First-principles data

Task: estimate the HSE result for L12 AgPt3 in Pm-3m, no. 221 (remark: without LO-TO splitting).
Answer: highest phonon wavenumber at q = 0 (without LO–TO splitting) 204 1/cm

Task: estimate the HSE result for PdZr2 in I4/mcm, no. 140 (remark: without LO-TO splitting).
Answer: highest phonon wavenumber at q = 0 (without LO–TO splitting) 229 1/cm

Experiment gives unstrained Sb2Te3 (rhombohedral, R-3m) a highest zone-centre phonon of 165 cm⁻¹ (Raman spectroscopy).
Task: estimate the BEEF-vdW result for rhombohedral antimony telluride in R-3m, no. 166 (under +1.2% shear between [11-20] and [0001]) (remark: without LO-TO splitting).
Answer: highest phonon wavenumber at q = 0 (without LO–TO splitting) 162 1/cm

Task: estimate the GAM result for IrTi in Cmmm, no. 65 (biaxial ε_∥ = +0.75%, (001) plane) (remark: without LO-TO splitting).
Answer: highest phonon wavenumber at q = 0 (without LO–TO splitting) 301 1/cm

Task: estimate the r²SCAN result for CaMgSi in P4/nmm (remark: without LO-TO splitting).
Answer: highest phonon wavenumber at q = 0 (without LO–TO splitting) 321 1/cm

Task: estimate the MACE-MPA-0 (machine-learned potential) result for NbRbSe4Tl2 in I-42m, no. 121 (at a pressure of 2 GPa) (remark: without LO-TO splitting).
Answer: highest phonon wavenumber at q = 0 (without LO–TO splitting) 296 1/cm

Task: estimate the MACE-MPA-0 (machine-learned potential) result for KGaO2 in P63/mmc (remark: without LO-TO splitting).
Answer: highest phonon wavenumber at q = 0 (without LO–TO splitting) 555 1/cm

Task: estimate the MACE-MPA-0 (machine-learned potential) result for VNbCN in P4/nmm (remark: doubtful: it relaxed to a cell whose proportions differ from the given one's by over 8%; without LO-TO splitting).
Answer: highest phonon wavenumber at q = 0 (without LO–TO splitting) 667 1/cm

Task: estimate the r²SCAN result for tantalum diboride (TaB2) in Pmmn, no. 59 (remark: without LO-TO splitting).
Answer: highest phonon wavenumber at q = 0 (without LO–TO splitting) 725 1/cm

Task: estimate the r²SCAN result for CsGaH4 in F-43m, no. 216 (remark: without LO-TO splitting).
Answer: highest phonon wavenumber at q = 0 (without LO–TO splitting) 1850 1/cm

Task: estimate the GGA-PBEsol result for Hg5MgSe4Te2 in P3m1, no. 156 (remark: without LO-TO splitting).
Answer: highest phonon wavenumber at q = 0 (without LO–TO splitting) 250 1/cm

Task: estimate the GGA-PBEsol result for CoFeNi2 in P4/mmm, no. 123 (biaxial ε_∥ = +2%, (001) plane) (remark: without LO-TO splitting).
Answer: highest phonon wavenumber at q = 0 (without LO–TO splitting) 275 1/cm

Task: estimate the r²SCAN result for TiPdNiGa in F-43m (remark: without LO-TO splitting).
Answer: highest phonon wavenumber at q = 0 (without LO–TO splitting) 231 1/cm

As measured, unstrained AgAlO2 (3-layer polytype, R-3m) has a highest zone-centre phonon of 711 cm⁻¹ (powder, Raman).
Task: estimate the GGA-PBEsol result for alpha-silver aluminate (biaxial ε_∥ = +0.8%, (0001) plane) (remark: without LO-TO splitting).
Answer: highest phonon wavenumber at q = 0 (without LO–TO splitting) 690 1/cm

Experimentally, unstrained LaTaO4 (P21/c) has a highest zone-centre phonon of 832 cm⁻¹ (polycrystal, 97.5% dense, infrared reflectivity fit).
Task: estimate the r²SCAN result for LaTaO4 in Cmc21 (+1.5% biaxial strain in the (100) plane) (remark: without LO-TO splitting).
Answer: highest phonon wavenumber at q = 0 (without LO–TO splitting) 817 1/cm

Task: estimate the BEEF-vdW result for Cd2ScPd2 in C2/m (remark: without LO-TO splitting).
Answer: highest phonon wavenumber at q = 0 (without LO–TO splitting) 200 1/cm